Calculated properties

DSH run on TlKS3 (Cmc21), +1.12% shear deformation between [001] and [010] finished: computed direct band gap = 2.411 eV
HSE06 run on ordered Ga0.25Al0.75N (P-4m2), (001) plane strained biaxially by -3.6% finished: computed direct band gap = 4.782 eV; vs measured: Ga0.25Al0.75N (alloy, P63mc): band gap = 5.2 eV (film, doped, 295 K, photoluminescence)
HSE06 run on SnMgCuAgTe4 (I-4), uniaxial strain ε = -2% along [001] finished: computed direct band gap = 0.910 eV, ΔE vs. the undeformed cell = 1.121 meV per atom, applied uniaxial stress (σ > 0 for tension) = -0.550 GPa
B1WC run on Rb2AuCuS2 (C2/m) finished: computed direct band gap = 2.555 eV
HSE06 run on Al2GaInN4 (I-42m), (001) plane strained biaxially by -2.4% finished: computed direct band gap = 3.210 eV
HSE06 run on CoAsS4 (C2/m) finished: computed direct band gap = 1.146 eV
PBEsol run on Sr3Ba3P3ICl2 (Cm), (001) plane strained biaxially by -2.4% finished: computed direct band gap = 1.161 eV
TASK run on TaAlBa2O6 (Fm-3m) finished: computed direct band gap = 4.753 eV
GAM run on W2InCsO8 (P-3m1) finished: computed direct band gap = 4.708 eV
HSE06 run on Hg3MgSeTe3 (R3m), under biaxial strain of +1.6% in the (0001) plane, other dimensions fixed finished: computed direct band gap = 0.191 eV, ΔE vs. the undeformed cell = 5.004 meV per atom, mean in-plane stress σ∥ (positive = tensile) = 1.447 GPa
GW (G0W0 from PBE) run on ordered MgS0.5Se0.5 (R-3m), (0001) plane strained biaxially by -0.5% finished: computed direct band gap = 4.084 eV
rVV10+SOC run on Zn2SnMgO4 (Pmm2) finished: computed direct band gap = 1.512 eV
r2SCAN run on K4Cu4SeS3 (Imm2), +2.4% biaxial strain in the (010) plane finished: computed direct band gap = 0.687 eV
HSE06 run on InPdZrLi (F-43m), fixed LiTiPdIn cell finished: computed direct band gap = 1.625 eV
HSE12 run on Ga2InP2As (I-4m2), at 0.5 gigapascals finished: computed direct band gap = 1.925 eV
DD-r²SCANH run on K3F2Br (Immm), +4.5% uniaxial strain along [100] finished: computed direct band gap = 8.421 eV
DD-RSH-CAM run on PdK2S2 (Cmc21) finished: computed direct band gap = 3.624 eV
r²SCAN+D3(BJ)-ATM+SOC run on β-TaNO (P21/c), (010) plane strained biaxially by +0.8% finished: computed direct band gap = 2.601 eV; vs measured: unstrained TaNO (P21/c): smallest direct gap = 2.67 eV (powder, optical)
PBE0 run on AlTlCu2S4 (I-42m) finished: computed direct band gap = 1.656 eV
HSE06 run on PbCd3Se4 (R3m), fixed Cd3HgSe4 cell finished: computed direct band gap = 1.982 eV
ωB97X run on SiC (P-6m2), -1% uniaxial strain along [11-20] finished: computed direct band gap = 7.375 eV; vs measured: unstrained SiC (3C, F-43m): smallest direct gap = 5.8 eV (X5v-X1c critical point transition, assigned with band calculation, reflectivity)
mBEEF run on CuYOS (P4/nmm), at 5 gigapascals finished: computed direct band gap = 2.281 eV
HSE06 run on tetragonal PtS finished: computed direct band gap = 1.719 eV; vs measured: band gap = 0.64 eV (thermal gap)
PBEsol run on ZnAsP (Cm), on the lattice of HgAsP (remark: doubtful: the gap is so narrow that the bands may be crossed or inverted) finished: computed direct band gap = 0.513 eV
r²SCAN+SOC run on Al2In2PAsSb2 (Cm), -1% uniaxial strain along [100] (remark: doubtful: the gap is so narrow that the bands may be crossed or inverted) finished: computed direct band gap = 0.052 eV
DD-RSH-CAM run on K3Ag3Sb2 (R-3m) finished: computed direct band gap = 1.981 eV
HSE06 run on Y2Ga2Al3As7 (R3m) finished: computed direct band gap = 1.549 eV
TASK run on CaRbCsCl4 (I4mm), under biaxial strain of +2.4% in the (001) plane, other dimensions fixed finished: computed direct band gap = 7.488 eV
WC run on TlSbF4 (C2), on the lattice of TlAsF4 finished: computed direct band gap = 3.740 eV
TM run on BrF5 (Cmc21) finished: computed direct band gap = 3.974 eV
DD-r²SCANH run on beta-Ti4Bi2O11, (001) plane strained biaxially by +2% finished: computed direct band gap = 4.263 eV
HSE06 run on KRbCsSb (F-43m) finished: computed direct band gap = 1.531 eV